crystal; space group; case; experimental value; functional; V/N [Å3/atom]
cubic perovskite TlMnCl3; Pm-3m; -; -; PET-OMat-S (machine-learned potential); 26
InCs₂F₅; P4/mmm; -; -; PBEsol; 23
SrBaGe₄; P2/m; -; -; SevenNet-0 (machine-learned potential); 28
C4F12O5Sb2; C2/c; at 2 GPa; C4F12O5Sb2 (C2/c) at ambient pressure: volume = 14.76 Å³/atom (diffraction); HSE06+D3(BJ); 13
InCuAg₂; P3m1; P = 16 GPa; -; PET-MAD-S 1.6 (machine-learned potential); 15
ZnRhMg₅; P4/mmm; -; -; HSE06; 20
FeY₂O₄; I4/mmm; P = 4 GPa; -; MACE-MPA-0 (machine-learned potential); 12
Al₃Ru₇; C2/m; P = 4 GPa; -; MACE-MPA-0 (machine-learned potential); 14
Ru2CoPt4Cu; P4/mmm; -0.5% biaxial strain in the (001) plane; -; PET-OMat-S (machine-learned potential); 14
Pt₆MnIn₅; Immm; -; -; r2SCAN; 17
In₂GeTe₄; I-4m2; -; -; PET-OMat-S (machine-learned potential); 32
PtCe; Cmcm; +3.6% [100] uniaxial strain; unstrained PtCe (Cmcm): volume = 23.78 Å³/atom (diffraction); PBEsol; 23
Ag3AsS4; Pmn21; -; volume = 22.33 Å³/atom (diffraction); HSE06; 23
USb₂; P4/nmm; -; volume = 26.59 Å³/atom (diffraction); PBEsol; 26
InPd₂Zr₂P; I-42d; -; -; PET-OMAD-S (machine-learned potential); 19
Ga₂V₆C; I4/mmm; -; -; LDA; 12